Simulation summary

Formula & Symmetry & System & Functional & Calculated band gap [eV] & measured \\
\hline
Mn$_5$Ni & Amm2 & +1% uniaxial strain parallel to [010] & BEEF-vdW & 0.00 & - \\
orthorhombic HgO & - & - & DD-r2SCANH & 2.45 & band gap 2.19 eV (powder, photoconductivity) \\
VNb$_3$C$_2$N$_2$ & P3m1 & - & HSE06 & 0.00 & - \\
CCl$_3$F$_3$Si & C2/m & +0.8% uniaxial strain parallel to [100] & r2SCAN+D3(BJ) & 6.84 & - \\
YBiO$_2$Se & Cmcm & - & TASK & 2.60 & - \\
LaAs & Pm-3m & - & HSE06 & 0.00 & - \\
RuN$_3$O$_3$Br & P6$_3$mc & constrained to the FeN$_3$O$_3$Br lattice & HSE06+D3 & 2.10 & - \\
Nb$_4$Ga$_3$ & P6/mmm & - & HSE06 & 0.00 & - \\
MnNi2As & P4/mmm & -2.4% biaxial strain in the (001) plane, other dimensions held & MS-B86bl & 0.00 & - \\
Zr$_2$TaVGe$_2$ & Immm & - & HSE06 & 0.00 & - \\
Sc$_2$GeO$_5$ & C2/c & - & HSE06 & 6.18 & - \\
V$_2$Nb$_7$ & C2/m & at a pressure of 2 GPa & HSE06 & 0.00 & - \\
Ba$_2$Cu$_2$BiSb & P-4m2 & - & LDA & 0.00 & - \\
In$_2$AlB$_2$N$_5$ & R3m & - & HSE06 & 1.77 & - \\
CrNb2AlC3 & R3m & on the lattice of TiNb2AlC3 & PBEsol & 0.00 & - \\
Co$_2$AgS$_4$ & Fd-3m & at a pressure of 7.5 GPa & r2SCAN & 0.00 & - \\